First-principles data

At the RPBE level, Sn$_2$ZrTiO$_6$ (space group Amm2, orthorhombic) shows a CBM effective mass of 0.34 m_0.
According to DFT-LDA, InAlTe$_3$ (space group P6$_3$/mmc, hexagonal) (remark: doubtful) has an average DOS within approximately ±0.2 eV of the Fermi level of 0.176 states/eV per atom.
At the r2SCAN meta-GGA level, LiCa3MgB3N6 (space group R-3m) (+1.2% biaxial strain in the (0001) plane) shows a static dielectric constant of 16.7.
At the GGA-PBE level, Pb$_2$SSe (space group R$\bar{3}$m, rhombohedral) (pressurized to 2 GPa) shows a V/N of 27.4 Å^3/atom.
At the r2SCAN meta-GGA level, B2 CoGa (space group Pm$\bar{3}$m, cubic) shows a V/N of 11.7 Å^3/atom. Experimentally, it has a volume of 11.98 Å³/atom (diffraction).
According to MACE-MPA-0 (machine-learned potential), In2AlP2As (space group I-4m2) has an elastic modulus C$_{44}$ of 41.45 GPa, a ν$_H$ of 0.314, an empirically estimated Vickers hardness of 4.604 GPa, a polycrystalline longitudinal elastic wave velocity v$_l$ of 5.111 km s⁻¹, a polycrystalline transverse sound velocity of 2.663 km s⁻¹ and a θ$_D$^el of 302.1 K.
According to HSEsol, WSnTe4 (space group P-6m2) has a computed E$_g$ of 0.00 eV.
At the GGA-PBE level, Zr$_6$GaSn (space group P$\bar{6}$m2, hexagonal) (-3% (0001) biaxial strain) shows a V/N of 20.6 Å^3/atom.
According to optB88-vdW, brucite-type H$_2$CoO$_2$ (-1.6% (0001) biaxial strain) has a spin polarization near the Fermi level of -99.92 %, a largest single-site spin moment (m$_{max}$) of 2.611 μB, a strain energy of 1.276 meV per atom and a mean in-plane stress σ$_∥$ (positive = tensile) of -2.671 GPa.
According to PET-MAD-S 1.6 (machine-learned potential), Ge3HfO8 (space group Immm) (+1.5% uniaxial strain along [010]) has a V/N of 10.3 Å^3/atom.
At the GGA-PBE level, Sr$_2$AlNbO$_6$ (space group P4/mmm, tetragonal) (remark: doubtful: it includes the strain energy of another functional's geometry) shows an enthalpy of formation of -2.92 eV atom⁻¹.
At the PBE+D3(BJ) level, ZrWS4 (space group P-6m2) shows a V/N of 19.3 Å^3/atom.
At the DFT-LDA level, MgS (space group P6$_3$mc, hexagonal) (-2.4% (0001) biaxial strain) shows a lattice parameter a of 3.877 Å, a length of lattice vector c of 13.14 Å, a crystal density of 2.189 g/cm^3, an average nearest-neighbor distance of 2.400 Å, a minimum distance from Mg to its nearest neighbors of 2.399 Å and a maximum distance from Mg to its first-shell neighbors of 2.420 Å. In experiments on unstrained MgS (cubic, Fm-3m), the density is 2.68 g/cm³ (298 K).
At the r2SCAN meta-GGA level, Ni$_8$CO (space group P4/mmm, tetragonal) (FM) (remark: doubtful) shows a V/N of 10.3 Å^3/atom.
At the GGA-PBE level, CuCo (space group P-6m2) shows a V/N of 11.5 Å^3/atom.
According to r2SCAN meta-GGA, Ta$_2$O$_5$ (space group Cmmm, orthorhombic) has a V/N of 13.9 Å^3/atom. When Ta2O5 (Pmmm) is measured, the volume is 12.73 Å³/atom (diffraction).
At the GGA-PBEsol level, CdSO4 (space group I-4) shows a CBM effective mass of 0.66 m_0.
At the SevenNet-l3i5 (machine-learned potential) level, InB2N3 (space group C2/m) (remark: doubtful: it includes the strain energy of another functional's geometry) shows an enthalpy of formation of -0.43 eV atom⁻¹.
At the GGA-PBEsol level, Ta$_3$Nb$_4$C$_7$ (space group C2/m, monoclinic) (at the lattice parameters of Ta$_3$Nb$_4$N$_7$) shows an average DOS within approximately ±0.4 eV of the Fermi level of 0.317 states/eV per atom.
At the MACE-MPA-0 (machine-learned potential) level, hcp Hf (space group P6$_3$/mmc, hexagonal) shows an elastic modulus C$_{44}$ of 56.66 GPa, a ν$_H$ of 0.314, a polycrystalline longitudinal elastic wave velocity v$_l$ of 3.753 km s⁻¹, a polycrystalline transverse sound velocity of 1.954 km s⁻¹ and a θ$_D$^el of 230.9 K. When Hf (P63/mmc) is measured, the C44 is 55.7 GPa (single crystal, 300 K), the Poisson's ratio is 0.29 (298 K), the longitudinal speed of sound is 3840 m/s (polycrystal), the transverse speed of sound is 2000 m/s (hcp) and the Debye temperature is 254 K.
At the GGA-PBEsol level, Fe$_3$PtNi$_8$ (space group Pmmm, orthorhombic) (+1.5% (100) biaxial strain) shows a maximum distance from Ni to its first-shell neighbors of 2.605 Å and a perpendicular strain ε$_⊥$ along the (100) normal of -1.758 %.
According to DFT-LDA, Na$_2$TaNbO$_6$ (space group R$\bar{3}$, rhombohedral) (uniaxial strain ε = -1% along [0001]) has a V/N of 11.4 Å^3/atom.
At the r2SCAN meta-GGA level, TiRuO$_3$ (space group R$\bar{3}$, rhombohedral) shows a V/N of 10.4 Å^3/atom.
According to GGA-PBEsol, In$_2$PN (space group P$\bar{4}$m2, tetragonal) (pressurized to 2 GPa) has a V/N of 19.6 Å^3/atom.